When ZrCoAs (F-43m) is calculated with HSE06, the calculated direct band gap is 2.64 eV. When BaW2O7 (C2/c) is calculated with r2SCAN, the calculated direct band gap is 3.79 eV. We ran HSE06 on Bi2O3 (bismuth(III) oxide) (R32) and found that its calculated direct band gap is 3.76 eV. Experiment gives Bi2O3 (β, tetragonal, P-421c) a band gap of 2.58 eV. We ran HSE06 on Cd3Cr9AsS15 (Pm) and found that its calculated direct band gap is 0.72 eV. When Ca3TiO5 (P21/m) is calculated with r2SCAN, the calculated direct band gap is 4.07 eV. We ran r2SCAN+rVV10 on CuNbN2 (R-3m) and found that its calculated direct band gap is 0.75 eV. When CdBr2 (cadmium bromide) (Pa-3) is calculated with HSE06, the calculated direct band gap is 2.37 eV. In the lab, CdBr2 (R-3m) shows a band gap of 4.5 eV. We ran HSE06 on Al3Sn2F17 (C2/m) and found that its calculated direct band gap is 6.15 eV. We ran HSE06 on TiO2 (titanium dioxide) (Pnma) and found that its calculated direct band gap is 4.95 eV. In experiments on TiO2 (anatase, I41/amd), the smallest direct gap is 3.5 eV. When As2O5 (arsenic(V) oxide) (Pnna) is calculated with HSE06, the calculated direct band gap is 3.82 eV and the calculated electronic band gap E_g with SOC included is 3.82 eV. When LuSc3O6 (Pcca) is calculated with r2SCAN, the calculated direct band gap is 4.44 eV. We ran r2SCAN on BaGe2NbN5 (R3m) and found that its calculated direct band gap is 1.16 eV. When ErYO2(SeO4) (P-1) is calculated with r2SCAN+rVV10 (remark: 4f levels left out), the calculated direct band gap is 3.86 eV. We ran r2SCAN+U on Cu3MnScHfO6 (P6322) and found that its calculated direct band gap is 2.56 eV and its calculated electronic band gap E_g with SOC included is 2.52 eV. We ran r2SCAN+U on Sr2YCoO5 (Pbcm) and found that its calculated direct band gap is 1.55 eV. We ran HSE06 on Ni2P2O6·10H2O (Cm) and found that its calculated direct band gap is 5.32 eV. When InCrBr7 (P-1) is calculated with r2SCAN+U+rVV10, the calculated direct band gap is 2.01 eV. We ran r2SCAN+rVV10 on Y2Cu2MgS5 (Cmc2_1) and found that its calculated direct band gap is 1.64 eV. We ran HSE06 on BaCl2F7 (P1) and found that its calculated direct band gap is 4.71 eV. When Na2CdZnBr4 (I-42m) is calculated with HSE06, the calculated direct band gap is 3.02 eV and the calculated electronic band gap E_g with SOC included is 2.40 eV. When MgTa2N4 (P2/c) is calculated with r2SCAN, the calculated direct band gap is 1.67 eV. When cubic boron arsenide is calculated with HSE06, the calculated direct band gap is 4.11 eV. In the lab, it shows a smallest direct gap of 4.12 eV (zinc blende, 300 K, spectroscopic ellipsometry). When CsPbVSe4 (P21/c) is calculated with HSE06, the calculated direct band gap is 2.11 eV and the calculated electronic band gap E_g with SOC included is 2.01 eV. We ran r2SCAN on Zn3GeO5 (P-1) and found that its calculated direct band gap is 2.44 eV.